With PBEsol, we obtain for cubic Cs2TlGaF6 [Fm-3m, cubic] a proportion of the positive thermal expansion contribution cancelled by negative-Grüneisen phonons at 300 K in PBEsol of 0.0 %. With r2SCAN+U, we obtain for Fe5Ti3O12 [P1] (remark: the magnetic order is undecided) a total magnetic moment per atom of 0.2 μ_B/atom. In the lab, BeSiN2 (wurtzite, P63mc) shows a density of 3.12 g/cm³ (pycnometric). Calculations on orthorhombic beryllium silicon nitride [Pmc2_1, orthorhombic] with HSE06 yield a calculated minimum direct energy gap of 7.02 eV, a mass per unit volume of 3.28 g/cm3 and a decomposition energy (negative if stable) of -137 meV atom⁻¹. With r2SCAN+U, we obtain for monoclinic NiCo2O6 [C2/m, monoclinic] a mean atomic volume of 10 Å³ per atom. With a study of an altermagnet's splitting in HSE06 (with r2SCAN's k-mesh correction), we obtain for monoclinic MnFeO3 [Cc, monoclinic] (remark: from a coarse k-mesh) a HSE06 mean altermagnetic band splitting of 0.067 eV. With r2SCAN+rVV10, we obtain for monoclinic LuSbO4 [C2/c, monoclinic] a total magnetic moment per atom of 0.0 μ_B/atom. Calculations on triclinic RbNaPb2Se3 [P-1, triclinic] with HSE06 yield a calculated minimum direct energy gap of 1.72 eV. As measured, KVF3 (Pm-3m) has a volume of 14.10 Å³/atom (diffraction). With r2SCAN+U, we obtain for rhombohedral potassium vanadium trifluoride [R-3m, rhombohedral] a mean atomic volume of 15 Å³ per atom. With r2SCAN, we obtain for PtRh2O4 [P-3m1] a heat of formation of -0.7 eV atom⁻¹. Calculations on rhombohedral ordered Na0.2Li0.8F [R-3m, rhombohedral] with r2SCAN yield a calculated minimum direct energy gap of 8.74 eV. Calculations on trigonal SrMg2N2 [P-3m1, trigonal] with PBE yield a heat of formation of -0.7 eV atom⁻¹. With rev-vdW-DF2, we obtain for trigonal thallium hydroxide [P-3m1, trigonal] a calculated offset of the lowest direct gap above the band gap Eg in a free-standing single layer of 0.85 eV, an IP of the freestanding monolayer of 4.83 eV, a ΔE_vac across an isolated layer of 0.75 eV, a calculated bulk-to-monolayer band-gap widening of 0.67 eV and a 2D magnetization M2D of a freestanding layer of 0 μB per nm².